tetragonal bismuth pentafluoride [I4/m, no. 87] was studied in PBE+D3(BJ) (remark: doubtful), where its a-axis length equals 6.572 Å. When it is measured, a = 6.581, c = 4.229 Å (diffraction).
monoclinic SnGe [Cm, no. 8] was studied in GGA-PBE, where its a-axis length equals 6.175 Å, its lattice parameter b equals 5.617 Å, its c-axis lattice parameter equals 11.08 Å, its density equals 6.617 g cm⁻³, its average nearest-neighbor distance equals 2.770 Å and its β (conventional cell) equals 90.39 degrees.
Within GGA-PBE, orthorhombic Tb3MnB7 [Cmcm, no. 63] is found to have an a-axis length of 3.449 Å, a lattice parameter b of 15.82 Å and a c-axis lattice parameter of 9.335 Å.
Within DFT-LDA, trigonal Ga6N2As3Sb [P3m1, no. 156] is found to have an a-axis length of 3.740 Å, a c-axis lattice parameter of 18.81 Å, a density of 5.779 g cm⁻³ and an average nearest-neighbor distance of 2.201 Å.
Ga2Al5As7 [C2] (-3% biaxial strain in the (100) plane) was studied in GGA-PBEsol, where its a-axis length equals 13.03 Å, its lattice parameter b equals 5.510 Å, its c-axis lattice parameter equals 8.724 Å, its density equals 4.268 g cm⁻³, its average nearest-neighbor distance equals 2.427 Å and its shortest center-to-vertex distance in the Ga coordination polyhedron equals 2.432 Å.
rhombohedral Sc7CCl12 [R-3, no. 148] (at 8 GPa) was studied in GGA-PBE, where its a-axis length equals 12.45 Å, its c-axis lattice parameter equals 8.416 Å, its density equals 3.317 g cm⁻³, its average nearest-neighbor distance equals 2.404 Å and its average distance from the Sc site to its 6 nearest neighbors equals 2.486 Å.
monoclinic Y6ScInN8 [C2/m, no. 12] (-1.2% uniaxial deformation along [001]) was studied in DFT-LDA, where its a-axis length equals 21.95 Å, its lattice parameter b equals 3.378 Å, its c-axis lattice parameter equals 5.773 Å, its density equals 6.276 g cm⁻³, its average nearest-neighbor distance equals 2.345 Å and its shortest center-to-vertex distance in the N coordination polyhedron equals 2.287 Å.
orthorhombic Sn2CO6 [C222, no. 21] (at 6 GPa) was studied in GGA-PBE, where its a-axis length equals 4.644 Å, its lattice parameter b equals 9.000 Å, its c-axis lattice parameter equals 6.412 Å, its density equals 4.280 g cm⁻³, its average nearest-neighbor distance equals 1.631 Å and its shortest center-to-vertex distance in the C coordination polyhedron equals 1.384 Å.
FeB-type TiSi [Pnma] was studied in GGA-PBEsol, where its a-axis length equals 6.452 Å, its lattice parameter b equals 3.623 Å, its c-axis lattice parameter equals 4.964 Å, its density equals 4.348 g cm⁻³, its average nearest-neighbor distance equals 2.468 Å and its shortest center-to-vertex distance in the Si coordination polyhedron equals 2.391 Å. Measurements on it find a = 6.55, b = 3.64, c = 4.99 Å (published cell of synthetic TiSi, on the paper's own axes) and a density of 4.32 g/cm³ (X-ray).
Within GGA-PBE, C [Fd-3m] is found to have an a-axis length of 3.571 Å, a density of 3.505 g cm⁻³, an average nearest-neighbor distance of 1.546 Å, a shortest center-to-vertex distance in the C coordination polyhedron of 1.546 Å and a longest C–X distance (X = first-shell neighbor) of 1.546 Å. Measurements on it find a = 3.6 Å (diamond) and a density of 3.52 g/cm³ (diamond, CVD).
Within GGA-PBE, monoclinic GeSi3O8 [C2, no. 5] (+3% biaxial strain parallel to (001)) is found to have an a-axis length of 7.400 Å, a lattice parameter b of 7.393 Å, a c-axis lattice parameter of 7.080 Å, a density of 2.443 g cm⁻³, an average nearest-neighbor distance of 1.649 Å and a shortest center-to-vertex distance in the Si coordination polyhedron of 1.633 Å.
monoclinic Cd2WMoO8 [P2, no. 3] (+2.4% uniaxial deformation along [001]) was studied in GGA-PBEsol, where its a-axis length equals 4.980 Å, its lattice parameter b equals 5.836 Å, its c-axis lattice parameter equals 5.164 Å, its density equals 7.002 g cm⁻³, its average nearest-neighbor distance equals 1.900 Å and its shortest center-to-vertex distance in the Mo coordination polyhedron equals 1.770 Å.
Within r²SCAN, tetragonal BaSr2Nb3O9 [P4/mmm, no. 123] (+2.4% biaxial strain parallel to (110)) is found to have an a-axis length of 4.063 Å, a c-axis lattice parameter of 12.51 Å, a density of 5.920 g cm⁻³, an average nearest-neighbor distance of 2.197 Å, a shortest center-to-vertex distance in the Ba coordination polyhedron of 2.810 Å and a longest Ba–X distance (X = first-shell neighbor) of 2.961 Å.
Within rVV10, trigonal GeBi3InTe7 [P3m1, no. 156] (at 3 GPa) is found to have an a-axis length of 4.347 Å, a c-axis lattice parameter of 23.30 Å, a density of 7.435 g cm⁻³, an average nearest-neighbor distance of 3.043 Å, a shortest center-to-vertex distance in the Ge coordination polyhedron of 2.987 Å and a longest Ge–X distance (X = first-shell neighbor) of 3.011 Å.
Within rev-vdW-DF2, BaPb2C2O6F2 [R-3m] (-1.5% biaxial strain in the (10-10) plane) is found to have an a-axis length of 5.228 Å, a c-axis lattice parameter of 22.88 Å, a density of 6.619 g cm⁻³, an average nearest-neighbor distance of 1.709 Å, a shortest center-to-vertex distance in the C coordination polyhedron of 1.297 Å and a longest C–X distance (X = first-shell neighbor) of 1.301 Å. Measurements on unstrained BaPb2C2O6F2 (R-3m) find a = 5.186, c = 23.488 Å (293 K, diffraction).
monoclinic SnGeSb4Te8 [Cm, no. 8] (-1.2% biaxial strain parallel to (001)) was studied in GGA-PBEsol, where its a-axis length equals 13.44 Å, its lattice parameter b equals 5.960 Å, its c-axis lattice parameter equals 12.20 Å, its density equals 6.359 g cm⁻³, its average nearest-neighbor distance equals 2.876 Å and its shortest center-to-vertex distance in the Sn coordination polyhedron equals 2.882 Å.
Within GGA-PBE, monoclinic Mg3Zn5SSe7 [Pm, no. 6] is found to have an a-axis length of 8.204 Å, a lattice parameter b of 4.097 Å, a c-axis lattice parameter of 12.29 Å, a density of 4.198 g cm⁻³, an average nearest-neighbor distance of 2.473 Å and a β (conventional cell) of 109.5 degrees.
rhombohedral scandium aluminate [R32, no. 155] (-1.2% uniaxial deformation along [0001]) was studied in GGA-PBE, where its a-axis length equals 5.123 Å, its c-axis lattice parameter equals 13.56 Å, its density equals 3.878 g cm⁻³, its average nearest-neighbor distance equals 1.971 Å, its shortest center-to-vertex distance in the Sc coordination polyhedron equals 2.025 Å and its longest Sc–X distance (X = first-shell neighbor) equals 2.213 Å. Experimentally, unstrained ScAlO3 (perovskite, Pnma) has a density of 4.28 g/cm³.
ScInO3 [R32] was studied in GGA-PBEsol, where its a-axis length equals 5.408 Å, its c-axis lattice parameter equals 14.47 Å, its density equals 5.649 g cm⁻³, its average nearest-neighbor distance equals 2.096 Å, its shortest center-to-vertex distance in the O coordination polyhedron equals 2.070 Å and its longest O–X distance (X = first-shell neighbor) equals 2.269 Å.
Within GGA-PBEsol, TaNbN2 [Pmm2] (+2% biaxial strain in the (001) plane) is found to have an a-axis length of 2.922 Å, a lattice parameter b of 2.990 Å, a c-axis lattice parameter of 5.021 Å, a density of 11.43 g cm⁻³, an average nearest-neighbor distance of 2.224 Å and a shortest center-to-vertex distance in the Ta coordination polyhedron of 2.209 Å.
Within PBE+U, orthorhombic Tl5MnF9 [Pmc21, no. 26] is found to have an a-axis length of 7.842 Å, a lattice parameter b of 11.41 Å and a c-axis lattice parameter of 6.769 Å.
Within DFT-LDA, rhombohedral InSc2AlO6 [R3, no. 146] is found to have an a-axis length of 5.162 Å, a c-axis lattice parameter of 13.84 Å, a density of 5.111 g cm⁻³, an average nearest-neighbor distance of 1.956 Å, a shortest center-to-vertex distance in the Sc coordination polyhedron of 2.015 Å and a longest Sc–X distance (X = first-shell neighbor) of 2.171 Å.
Within GGA-PBE, monoclinic AuCuSn2 [C2/m, no. 12] (-2% uniaxial deformation along [001]) is found to have an a-axis length of 22.70 Å, a lattice parameter b of 4.319 Å, a c-axis lattice parameter of 5.237 Å, a density of 9.662 g cm⁻³, an average nearest-neighbor distance of 2.700 Å and a shortest center-to-vertex distance in the Au coordination polyhedron of 2.618 Å.
orthorhombic Mo3ReS8 [Pmm2, no. 25] (-1% biaxial strain parallel to (010)) was studied in PBE+D3(BJ), where its a-axis length equals 3.102 Å, its lattice parameter b equals 12.12 Å, its c-axis lattice parameter equals 5.397 Å, its density equals 5.979 g cm⁻³, its average nearest-neighbor distance equals 2.388 Å and its shortest center-to-vertex distance in the S coordination polyhedron equals 2.368 Å.
NaCl-type cesium iodide was studied in GGA-PBEsol, where its a-axis length equals 7.644 Å, its density equals 3.863 g cm⁻³, its average nearest-neighbor distance equals 3.822 Å, its shortest center-to-vertex distance in the Cs coordination polyhedron equals 3.822 Å and its longest Cs–X distance (X = first-shell neighbor) equals 3.822 Å. In the lab, it shows a = 7.66 Å (β, rock-salt). In the lab, CsI (CsCl type, Pm-3m) shows a density of 4.51 g/cm³.
monoclinic sodium ferrite [C2/m, no. 12] was studied in GGA-PBE, where its a-axis length equals 5.374 Å, its lattice parameter b equals 3.025 Å, its c-axis lattice parameter equals 5.666 Å, its density equals 4.217 g cm⁻³, its average nearest-neighbor distance equals 2.136 Å and its β (conventional cell) equals 108.6 degrees. In experiments on NaFeO2 (phase not stated), the density is 4.05 g/cm³.
Within GGA-PBE, gamma-TiCu (-1% uniaxial deformation along [001]) is found to have an a-axis length of 3.139 Å, a c-axis lattice parameter of 5.862 Å, a density of 6.404 g cm⁻³, an average nearest-neighbor distance of 2.609 Å, a shortest center-to-vertex distance in the Ti coordination polyhedron of 2.641 Å and a longest Ti–X distance (X = first-shell neighbor) of 3.139 Å. As measured, unstrained TiCu (amorphous) has a density of 6.25 g/cm³. As measured, unstrained TiCu (γ, B11, P4/nmm) has a = 3.107, c = 5.919 Å.
Within GGA-PBEsol, gamma-silicon nitride (at 4.5 GPa) is found to have an a-axis length of 7.710 Å, a density of 4.066 g cm⁻³, an average nearest-neighbor distance of 1.798 Å, a shortest center-to-vertex distance in the N coordination polyhedron of 1.768 Å, a longest N–X distance (X = first-shell neighbor) of 1.872 Å and a relative volume variation of -1.404 %. Measurements on Si3N4 (cubic spinel, Fd-3m) find a density of 3.93 g/cm³ (approximate, high-pressure phase metastable at ambient pressure). Measurements on Si3N4 (γ, Fd-3m) at ambient pressure find a = 7.8 Å (powder, X-ray diffraction).
Within GGA-PBE, orthorhombic ZrTi3O8 [C222, no. 21] is found to have an a-axis length of 5.449 Å, a lattice parameter b of 10.01 Å, a c-axis lattice parameter of 5.456 Å, a density of 4.051 g cm⁻³, an average nearest-neighbor distance of 1.957 Å and a shortest center-to-vertex distance in the Ti coordination polyhedron of 1.929 Å.
monoclinic Li2Pt7Pd7 [Cm, no. 8] was studied in GGA-PBE, where its a-axis length equals 9.596 Å, its lattice parameter b equals 5.523 Å, its c-axis lattice parameter equals 9.588 Å, its density equals 14.70 g cm⁻³, its average nearest-neighbor distance equals 2.753 Å and its β (conventional cell) equals 109.2 degrees.
D023 zirconium trialuminide (-1% biaxial strain parallel to (001)) was studied in GGA-PBEsol, where its a-axis length equals 3.945 Å, its c-axis lattice parameter equals 17.26 Å, its density equals 4.259 g cm⁻³, its average nearest-neighbor distance equals 2.790 Å, its shortest center-to-vertex distance in the Al coordination polyhedron equals 2.789 Å and its longest Al–X distance (X = first-shell neighbor) equals 3.000 Å. Experiment gives unstrained ZrAl3 (D0_23, I4/mmm) a = 4.01, c = 17.3 Å. Experiment gives unstrained ZrAl3 (tetragonal, I4/mmm) a density of 4.1 g/cm³.
hexagonal NbMo2CN2 [P-6m2, no. 187] (+0.5% biaxial strain parallel to (11-20)) was studied in GGA-PBEsol, where its a-axis length equals 2.904 Å, its c-axis lattice parameter equals 8.489 Å, its density equals 8.735 g cm⁻³, its average nearest-neighbor distance equals 2.183 Å, its shortest center-to-vertex distance in the Mo coordination polyhedron equals 2.177 Å and its longest Mo–X distance (X = first-shell neighbor) equals 2.183 Å.